C4H4N6O7 (P-1): theory against experiment

Volume
- calculated, r2SCAN+rVV10: 10.69 Å³/atom
- expt.: 11.13 Å³/atom (100 K, diffraction)